Computed values

PBEsol gives cubic InP (space group F4̄3m, cubic) (remark: doubtful) a mean electronic relative permittivity of 12.23 and a long-wavelength refractive index (mean over directions) of 3.497. In the lab, it shows an electronic permittivity of 9.6 (300 K) and a refractive index of 3.22 (at 1239 nm).
PBE+D3(BJ) gives ordered W₀.₅Mo₀.₅SeTe (space group P3m1, trigonal) (under biaxial strain of +0.75% in the (0001) plane) (remark: doubtful) a mean electronic relative permittivity of 15.85 and a long-wavelength refractive index (mean over directions) of 3.981.
PBEsol gives defect chalcopyrite ZnIn₂Se₄ (remark: doubtful) a mean electronic relative permittivity of 8.475 and a long-wavelength refractive index (mean over directions) of 2.911. In experiments on ZnIn2Se4 (I-4), the electronic permittivity is 6.84 (film, nanostructure, transmittance and reflectance).
PBE+D3(BJ) gives wurtzite MgO a mean electronic relative permittivity of 3.017. In experiments on MgO (phase not stated), the electronic permittivity is 2.95 (square of refractive index, labelled sodium D line).
PBE gives Sr3PCl3 (space group Pm-3m) (on the lattice of Ca3PCl3) (remark: doubtful) a mean electronic relative permittivity of 5.476 and a long-wavelength refractive index (mean over directions) of 2.340.
PBEsol predicts that rock salt CaSe has a mean electronic relative permittivity of 5.840, a long-wavelength refractive index (mean over directions) of 2.417 and a birefringence (extraordinary less ordinary index) of 0.000. In the lab, it shows an electronic permittivity of 5.1 (rock-salt) and a refractive index of 2.274 (B1, at 589 nm).
PBE predicts that NaAgPdH₄ (space group P4₂/mmc, tetragonal) (remark: doubtful) has a mean electronic relative permittivity of 5.523.
PBEsol gives Ag₂SnBr₄Cl₂ (space group I4/mmm, tetragonal) (remark: doubtful) a mean electronic relative permittivity of 5.604 and a long-wavelength refractive index (mean over directions) of 2.367.